compound; space group; case; functional; remark; result; measured
iron(III) bromide; R3̄; at 1 GPa; LAK; -; calculated smallest direct gap 1.284 eV; -
intermetallic ScTi₅Fe₄Cu₂; I4/mmm; -; r2SCAN; -; "volumetric mass density 6.452 g/cm^3; avg. NN distance rNN 2.560 Å; cell length a 4.218 Å; unit cell dimension c 18.36 Å; mean bond length between the Sc site and its 14 nearest neighbours 2.786 Å"; -
Hf₂Nb₃MoN₆ (hafnium niobium molybdenum nitride); Amm2; -3% biaxial strain in the (001) plane, other dimensions held; MACE-MPA-0 (machine-learned potential); -; "strain energy Es 39.15 meV atom⁻¹; ⟨σ∥⟩ (tension positive) -20.88 GPa"; -
ZnCdVN₃ (zinc cadmium vanadium nitride); Cm; -; SevenNet-0+D3(BJ) (machine-learned potential); -; minimum optical phonon frequency ω_min at the Γ point (imaginary modes negative) 43.57 1/cm; -
Ir₈Li₃HgGe₄ (iridium lithium mercury germanide); I4/mmm; -; PBEsol; -; minimum optical phonon frequency ω_min at the Γ point (imaginary modes negative) 64.25 1/cm; -
intermetallic MoRhNiAg; P4mm; -; PET-OMat-S (machine-learned potential); -; incompressibility 182 GPa; -
L21 TiPd₂Al; -; -; RPA@PBEsol; doubtful: it includes the strain energy of another functional's geometry; ΔEf -0.78 eV per atom; -
CaRuPb₂O₆ (calcium ruthenium lead oxide); R3̄; +3% uniaxial strain along [1-100]; r2SCAN+rVV10; -; total magnetic moment per atom 0.20 μB/atom; -
intermetallic Hf₆Zn₄InPb; I4/mmm; +2% biaxial strain in the (001) plane; HSEsol; -; calculated band gap 0.00 eV; -
intermetallic PtZn₈; I4/mmm; -; r2SCAN; -; average volume per atom 14.0 A^3/atom; -
In₂Al₆AsPSb₆; Cm; -1.5% biaxial strain in the (001) plane; r2SCAN; -; calculated band gap 0.45 eV; -
Rb₂GeH₅F; I4mm; -; r2SCAN; -; Debye temperature ΘD from the average sound velocity 228.2 K; -
CaMnF₆ (calcium manganese fluoride); Fm3̄m; -; PBEsol; -; minimum optical phonon frequency ω_min at the Γ point (imaginary modes negative) -31.00 1/cm; -
GaAlNBi; Pmn21; +2.4% biaxial strain in the (010) plane; r2SCAN+D3(BJ); -; "average DOS within approximately ±0.2 eV of the Fermi level 0.298 states/eV per atom; ⟨σ∥⟩ (tension positive) 3.653 GPa"; -
HfZr₂N (hafnium zirconium nitride); Immm; -; SCAN; doubtful: it includes the strain energy of another functional's geometry; ΔEf -1.05 eV per atom; -
Cu4O3; I41/amd; -; LAK; -; maximum atom-resolved spin moment 0.631 μB; ordered moment = 0.46 μB (single crystal, for Cu, single-crystal neutron diffraction)
Sb₂SeO₆; Ccce; -; PBEsol; -; "absorption edge at α = 10 μm⁻¹ 2.591 eV; spectral reflectance at 589 nm 24.94 %; refractive index at a wavelength of 589 nm 2.995; optical constant k at λ = 589 nm 0.013; refractive index at a wavelength of 193 nm 1.872; optical constant k at λ = 193 nm 1.850"; -
Ca3Ga4Si2; C2/m; +2% uniaxial strain along [100]; r2SCAN; -; "distance from gallium to the furthest atom in its first coordination sphere 2.417 Å; mean transverse strain ε_trans -0.340 %"; -
TiCo2Ga; Fm-3m; -; LDA; -; "average DOS within approximately ±0.2 eV of the Fermi level 1.051 states/eV per atom; mean magnitude of the group velocity on the Fermi surface 2.068 10⁵ m/s; maximum atom-resolved spin moment 0.000 μB"; -
Zr₃MoC₄ (zirconium molybdenum carbide); R3̄m; -; HSE06; -; ΔEf -0.74 eV per atom; -
intermetallic Cu₂InSn; Pmmn; started as Pmmn; r2SCAN+SOC; doubtful: it includes the strain energy of another functional's geometry; ΔEf 0.00 eV per atom; -
ZnAg₂SnS₄ (zinc silver tin sulfide); I222; -; HSE06; -; calculated band gap 2.21 eV; -
PbTiGe₂O₇; C2; -; HSE06; -; calculated band gap 3.72 eV; -
Pd5S; C2/m; -; WC; -; calculated band gap 0.00 eV; -
Si₅C; P2/m; -0.75% biaxial strain in the (001) plane; PBEsol; -; average DOS within approximately ±0.4 eV of the Fermi level 0.141 states/eV per atom; -
Pb₂SO; Pmma; -; MACE-MPA-0 (machine-learned potential); -; average volume per atom 22.3 A^3/atom; -
LaZnGe (lanthanum zinc germanide); P6₃/mmc; -; OFR2; -; average DOS within approximately ±0.2 eV of the Fermi level 0.662 states/eV per atom; -
TiSnS₄ (titanium tin sulfide); I4̄; -; LDA+SOC; -; mh* (harmonic average over directions) 0.755 m₀; -
Ti6SnBi2; P-62m; -; PBEsol; -; average volume per atom 19.3 A^3/atom; -
boron antimonide; P4₂/mnm; -; r2SCANh; -; calculated band gap 1.23 eV; -
MgLa2Li3Al4; P-4m2; -; r2SCAN+SOC; -; ΔEf -0.18 eV per atom; -
CdNb2O6; C2/m; -; PET-OMAD-S (machine-learned potential); -; average volume per atom 13.2 A^3/atom; -